DFT results

| crystal | symmetry | case | expt. | theory | remark | result |
|---|---|---|---|---|---|---|
| cubic ZnS(111)B with a fcc Pt(111) overlayer, lattice match 4 | - | - | - | r2SCAN+rVV10 | this method failed a lab check: work of separation | ideal work of separation (W_sep) 1.62 J/m2 |
| hexagonal Tm(0001) with a hexagonal Ru(0001) overlayer | - | - | - | r2SCAN+rVV10 | - | ideal work of separation (W_sep) 4.37 J/m2; shortest interatomic distance across the interface 2.54 Å; work function of Ru minus that of Tm 1.74 eV |
| monoclinic BiVO4(11-1) covered by hexagonal AlN(10-10), lattice match 4 | - | - | - | r2SCAN+rVV10 with HSE06 band edges | - | band offset VBM(AlN) − VBM(BiVO4) 0.357 eV; band offset CBM(AlN) − CBM(BiVO4) 2.86 eV |
| bilayer Bi | - | - | - | r2SCAN+rVV10 | this method failed a lab check: normal stiffness | normal interface stiffness (Knn) 59.6 GPa/nm |
| trigonal ScInTeO6 | No. 150 | partner: Ag(001) | - | a learned potential, on a structure that it relaxed and DFT didn't | - | MLIP work of adhesion Wad with Ag(001) (MLIP-relaxed structure, no DFT relaxation) 1.24 J/m2; wetting ratio with Ag(001) from a machine-learned potential (structure relaxed with that potential, not with DFT) 0.47; ML-potential excess energy per unit area of the interface with Ag(001) (relaxed with the same potential only, not with DFT) 1.78 J/m2 |
| rhombohedral CaHf3N4 | No. 166 | - | - | r²SCAN | - | mass density 10.72 g/cm3; ΔE vs. competing phases 12 meV/atom; cohesive energy Ec 6.90 eV atom⁻¹; density of states at the Fermi energy 0.19 per eV per atom |
| hcp Tl(0001)/hexagonal AlN(10-10) interface, lattice match 3 | - | - | - | r2SCAN+rVV10 with HSE06 band edges | this method failed a lab check: a barrier's change between two metals on one substrate | n-type Schottky barrier height 2.93 eV; p-type Schottky barrier height 2.71 eV |
| Mo/GaAs(110) interface | - | - | Mo on GaAs: Schottky barrier for electrons = 0.95 eV (single crystal, (100) face, 300 K, as-deposited Mo contact, n-type 1.2e17 cm-3, C-V), Schottky barrier for holes = 0.575 eV (p++ heavily doped) | r2SCAN with HSE06 band edges | this method failed a lab check: a barrier's change between two contacts on one III–V crystal; this method failed a lab check: a barrier's change between two nitrides or other such compounds on Si or Ge | n-type Schottky barrier height 0.431 eV; p-type Schottky barrier height 0.794 eV |
| junction between ZnSe and AlP on a (110) GaAs0.75P0.25 substrate | - | - | - | HSE06 + SOC | this method failed a lab check: barrier for electrons | band offset CBM(AlP) − CBM(ZnSe) -0.183 eV |
| cubic ZrB12(100)/orthorhombic InGaN2(010) [wurtzite (10-10)] interface | - | - | - | r2SCAN+rVV10 with HSE06 band edges | this method failed a lab check: a barrier's change between two metals on one substrate | n-type Schottky barrier height -0.202 eV; p-type Schottky barrier height 1.80 eV |
| orthorhombic BaTiO3(100) with a cubic RbCaF3(100) overlayer | - | - | - | r2SCAN+rVV10 | - | ideal work of separation (W_sep) 1.19 J/m2; shortest interatomic distance across the interface 1.99 Å; interface dipole -1.78 eV |
| hexagonal GaN(10-10) with a B1 NaI(100) overlayer | - | - | - | r2SCAN+rVV10 | - | ideal work of separation (W_sep) 0.438 J/m2; shortest interatomic distance across the interface 2.41 Å; interface dipole -0.421 eV |
| IrGe on SiGe(110) | - | - | - | r²SCAN | - | interface energy E_int 0.555 J/m2 |
| 1L-BiBrTe/1L-antimonene | - | - | - | r2SCAN+rVV10 with HSE06 band edges | - | band offset CBM(BiBrTe) − CBM(antimonene) -1.07 eV |
| I4/mmm Sr4As2O(101) on I4/mmm Sr4P2O(101), fit 3 | - | - | - | r2SCAN+rVV10 | - | ideal work of separation (W_sep) 1.55 J/m2; shortest interatomic distance across the interface 2.40 Å; interface dipole 0.319 eV |
| ErPt2 | Fd-3m | - | formation enthalpy = -323.3 kJ/mol (powder, direct synthesis calorimetry) | r²SCAN | - | formation energy -1.20 eV atom⁻¹ |